## M-yttrium tantalate
DFT-r2SCAN results
remark: doubtful: it includes the strain energy of another functional's geometry
enthalpy of formation: -3.60 eV/atom
measured: formation enthalpy -3.571 eV/atom (powder, 298 K, oxide melt solution calorimetry)